When Cs2KCuF6 double perovskite (-1.6% equibiaxial strain in (111)) is calculated with MACE-MPA-0 (machine-learned potential), the volume is 18.6 Å³ per atom.
When Al2In2BiAsSb2 (Fmm2) is calculated with DFT-r2SCAN, the volume is 31.0 Å³ per atom.
When cubic InSnSb (F-43m) is calculated with DFT-PBEsol, the volume is 31.0 Å³ per atom.
When trigonal In2Al4P3As3 (P3m1) is calculated with DFT-PBEsol, the volume is 23.2 Å³ per atom.
When tetragonal Sr2OTe (P4/nmm) is calculated with TM, the volume is 26.9 Å³ per atom.
We ran PET-MAD-S 1.6 (machine-learned potential) on tetragonal MgZn4Te5 (I-4m2) and found that its volume is 29.5 Å³ per atom.
When rhombohedral Co3PtGeSi3 (R3) is calculated with DFT-r2SCAN, the volume is 11.8 Å³ per atom.
We ran DFT-PBEsol on tetragonal LaY2Sn (P4mm) and found that its volume is 29.3 Å³ per atom.
When Rb2CuAuC4 (Pmmm) (at 1.5 GPa) is calculated with DFT-r2SCAN, the volume is 23.6 Å³ per atom.
We ran HSE03 on fluorite-type cobalt disilicide and found that its volume is 12.4 Å³ per atom. Measurements on CoSi2 (Fm-3m) find a volume of 12.87 Å³/atom (diffraction).
We ran HSE12s on monoclinic W2AlGaS8 (Cm) and found that its volume is 19.1 Å³ per atom.
We ran DFT-PBEsol on monoclinic CaBiS2Cl (C2/m) and found that its volume is 25.7 Å³ per atom.
We ran DFT-PBEsol on magnesium aluminate spinel (Fd-3m) (ε_[111] = -3%, uniaxial) and found that its volume is 9.3 Å³ per atom. Measurements on unstrained MgAl2O4 (Fd-3m) find a volume of 9.45 Å³/atom (diffraction).
We ran r2SCAN+rVV10 on rhombohedral RuAlCl6 (R-3m) (ε_[0001] = +1%, uniaxial) (remark: not the ground state) and found that its volume is 30.3 Å³ per atom.
We ran PET-OMAD-S (machine-learned potential) on MgAg2SnS4 (I-4) and found that its volume is 23.2 Å³ per atom.
We ran PET-OMAD-S (machine-learned potential) on trigonal MgCdSSe (P3m1) and found that its volume is 25.3 Å³ per atom.